DFT results

crystal & space group & case & functional & remark & result & observed \\
\hline
HfSc2BaO6 & No. 155 & - & r²SCAN+rVV10 & - & computed lowest direct band-gap energy E_dir 3.419 eV & - \\
CsVMo2O8 & P-3m1 & +1.5% shear strain between [11-20] and [0001] & PET-OMat-S (machine-learned potential) & - & total energy per atom referenced to zero strain 0.130 meV per atom; τ 0.196 GPa & - \\
PtHfS4 & - & isolated sheet, +1% biaxial strain in its plane & RPBE & - & EA 5.21 eV & - \\
In2GeSiO7 & Cm & - & SCAN & - & average electron effective mass 0.30 m0 & - \\
AlGaInAs3 & No. 44 & - & GW (G0W0@PBE) & - & computed lowest direct band-gap energy E_dir 1.260 eV & - \\
Ta3W2C5 & Immm & +1% biaxial strain in the (001) plane, other dimensions held & DFT-PBE & - & electronic DOS in a window of about ±0.2 eV centered on the Fermi energy 0.412 states/eV per atom; total energy per atom referenced to zero strain 5.431 meV per atom; half-trace of the in-plane stress tensor (compression negative) 7.705 GPa & - \\
Ti2BiKO6 & No. 123 & - & revPBE & - & computed bandgap 1.92 eV & K0.5Bi0.5TiO3 (alloy, P4mm): optical gap 3.01 eV (ceramic, direct, (αhν)^2 plot, UV-visible Tauc plot) \\
SbTaSe4 & No. 187 & -2% biaxial strain in the (0001) plane & PBE+D3(BJ) & - & lattice strain Δd/d_0 of the (0001) planes 0.787 % & - \\
zinc-blende CdSe & - & - & DFT-r2SCAN & - & computed lowest direct band-gap energy E_dir 1.019 eV & band gap 1.7 eV (sphalerite, 300 K, direct) \\
ordered NbAs0.25P0.75 & No. 8 & - & MACE-MPA-0 (machine-learned potential) & - & lowest Γ-point phonon frequency excluding acoustic modes (imaginary reported as negative) 127.9 cm^-1 & - \\
W2Ta & No. 164 & - & DFT-PBEsol & - & electronic DOS in a window of about ±0.2 eV centered on the Fermi energy 0.431 states/eV per atom; average Fermi velocity 7.783 10⁵ m/s; Drude plasma energy ħω_p averaged over directions 7.383 eV; in-plane Drude plasma frequency 7.363 eV; Drude ħω_p (c-axis component) 7.423 eV; directionally averaged resistivity–mean free path product 8.570 10⁻¹⁶ Ω m² & - \\
γ′-Fe4C & - & no spin & DFT-PBEsol & - & computed bandgap 0.00 eV & - \\
Ag5HgSbO6 & P-31c & - & DFT-PBE & - & mean atomic volume 15.1 Å³/atom & - \\
SbNbS4 & No. 82 & - & DFT-PBEsol & - & E_f -0.38 eV atom⁻¹ & - \\
VSiC2 & No. 186 & - & DFT-PBEsol & - & theoretical density 3.962 g/cm³; nearest-neighbor distance averaged over all atoms 1.901 Å; a-axis lattice constant 3.087 Å; unit-cell edge length c 10.47 Å; average of the 4 shortest interatomic distances from the V site 1.944 Å & - \\
ZnLiN & No. 14 & - & SevenNet-l3i5+D3(BJ) (machine-learned potential) & - & bulk modulus B 79 GPa & - \\
InB2N3 & Cmc21 & +0.75% biaxial strain in the (100) plane & DFT-PBEsol & without LO-TO splitting & top zone-centre optical mode 1019 cm^-1 & - \\
Ni4PtMn5 & No. 123 & - & DFT (LDA) & - & magnetic moment 2.09 Bohr magnetons per atom & - \\
GaMgCu4 & No. 187 & at 10 GPa & DFT-r2SCAN & - & mean atomic volume 12.1 Å³/atom & - \\
kyanite (Al2SiO5) & P-1 & at 1.5 GPa & DFT-PBEsol & - & mean atomic volume 9.2 Å³/atom & Al2SiO5 (P-1) at ambient pressure: volume 9.19 Å³/atom (diffraction) \\
gamma-P3N5 & No. 44 & - & AM05 & - & computed lowest direct band-gap energy E_dir 3.229 eV & - \\
Sn2ZrBaO7 & No. 74 & - & DFT-PBEsol & - & theoretical density 6.499 g/cm³; nearest-neighbor distance averaged over all atoms 2.110 Å; a-axis lattice constant 7.235 Å; cell parameter along the b axis 7.526 Å; unit-cell edge length c 10.85 Å; average of the 6 shortest interatomic distances from the Sn site 2.079 Å & - \\
Li2K2AsBr & No. 160 & - & DFT-PBEsol & - & E_f -0.74 eV atom⁻¹ & - \\
ordered Si2.5Ge0.5N4 & No. 9 & +2% biaxial strain in the (001) plane, other dimensions held & HSE06@PBE & - & computed lowest direct band-gap energy E_dir 5.412 eV & - \\